Calculated properties

tetragonal urea (CH4N2O), at 1 GPa by HSE06+D3 → lattice constant a 5.396 Å, lattice constant c 4.641 Å, ρ 1.476 g cm⁻³, mean distance to the closest neighbouring atom 1.074 Å, smallest first-neighbour distance of oxygen 1.266 Å, d_max from O to its first coordination shell 1.266 Å [measured: CH4N2O (P-421m) at ambient pressure: a = 5.576, c = 4.692 Å (100 K, diffraction)]